DFT-PBEsol run on S₃SeZn₄ [#8], (010) face, 9.6 Å film finished: electron affinity = 3.59 eV
DFT (LDA) run on face-centered cubic Ag, (110) face, 7.1 Å film finished: work function = 4.59 eV; vs experiment: work function = 4.5 eV (single crystal, (110) face)
PET-OMat-S (machine-learned potential) run on HgN₂Sn [#156], (112̄0) face, 7.1 Å film finished: surface energy = 0.66 J/m²
DFT-PBEsol run on STeTi, arsenic atom occupying a tellurium lattice site (As_Te) in a sheet, 1 in 12 finished: calculated gap between filled and empty levels = 0.000 eV
DFT-PBE run on Al₂AsP [#156], neutral aluminum vacancy (V_Al) (next to 3 As and 1 P), 36-atom cell finished: mean outward shift of the defect site's first shell of neighbours = -0.135 Å, largest shift of a host atom = 0.173 Å
DFT-PBEsol run on AlAs₂Ga [#160], (112̄0) face, 10.0 Å film finished: calculated smallest direct gap = 1.170 eV
DFT-PBEsol run on Co₂SnV [#225] finished: magnetic moment = 0.75 μB per atom; vs experiment: saturation moment per atom = 0.302 μB (L2_1 Heusler)
DFT-PBEsol run on altaite (PbTe), neutral antisite tellurium on the lead sublattice (Te_Pb), 32-atom cell finished: mean outward shift of the defect site's first shell of neighbours = -0.006 Å, largest shift of a host atom = 0.014 Å
DFT-r2SCAN run on GaO₃Y [#155] finished: calculated band gap = 3.89 eV
DFT-PBEsol run on CNb [#187] finished: volume = 11.3 Å³ per atom; vs experiment: CNb (Fm-3m): volume = 11.16 Å³/atom (diffraction)
DFT-PBE run on TaV₃ [#225] finished: density of states within about 0.4 eV of the Fermi level = 1.547 states/eV per atom
r2SCAN+rVV10 run on AuF₆Li [#148], cadmium atom occupying a gold lattice site (Cd_Au), 1 in 4 finished: net spin moment of the cell = 3 μB, largest spin moment on one atom = 0.404 μB
rSCAN run on Ru₅Ta₂Ti₃ [#10] finished: calculated band gap = 0.00 eV
rev-vdW-DF2 run on α-GeSe [#62] finished: lattice constant a = 11.00 Å, lattice constant b = 3.891 Å, lattice constant c = 4.381 Å, density = 5.370 g/cm³, mean distance to the nearest neighbour = 2.589 Å, mean spacing of the layers = 5.500 Å; vs experiment: a = 10.82, c = 4.403 Å (orthorhombic black-phosphorus-like, Pnma setting, X-ray diffraction, on the paper's own axes), density = 5.6 g/cm³
DFT-r2SCAN run on Pd2TeS3 [P21], (001) surface, 12.4 Å film (remark: doubtful: it includes the strain energy of another functional's geometry) finished: surface energy = -0.17 J/m²
DFT-PBEsol run on AsGeSe, gallium atom occupying a germanium lattice site (Ga_Ge) (site 2 of 2) in a sheet, 1 in 8 finished: calculated widest gap near the Fermi level = 1.740 eV, calculated gap between filled and empty levels = 0.000 eV
PET-MAD-S 1.6 (machine-learned potential) run on Al₃Li [#139], (100) face, 6.1 Å film finished: surface energy = 0.95 J/m²
DFT-PBEsol run on rock-salt CV [#225], neutral hydrogen in an interstitial position (Hᵢ), 32-atom cell finished: density of states within about 0.4 eV of the Fermi level = 0.495 states/eV per atom
AM05 run on GeNiSi, (110)-oriented film, about 8 Å thick, with V for the outermost Si finished: density of states within about 0.2 eV of the Fermi level = 0.603 states/eV per atom, spin polarisation near the Fermi level = 32.86 %, largest spin moment on one atom = 1.655 μB
DFT-PBEsol run on matlockite-type BaFI [#129], (100) face, 11.5 Å film finished: surface energy = 0.37 J/m²
DFT-PBE run on BaMg₂Sr, (010)-oriented film, about 8 Å thick (on the ordered crystal's own axes), with Ca for the outermost Ba finished: mean distance to the nearest neighbour = 3.276 Å, height between the outermost atoms = 6.195 Å, distance from a replaced site to the nearest atom of the rest of the film = 3.377 Å
optB88-vdW run on 2H-NbS₂, 2D form, 4 layers finished: work function = 6.39 eV
DFT (LDA) run on AlAsGaP [#160] finished: volume = 21.0 Å³ per atom
DFT-PBEsol run on SrCaSbI [P4/mmm], (110) surface, 9.9 Å film finished: mean distance to the nearest neighbour = 3.164 Å, distance between the film's outermost nuclei = 6.822 Å, shortest distance between two atoms = 3.163 Å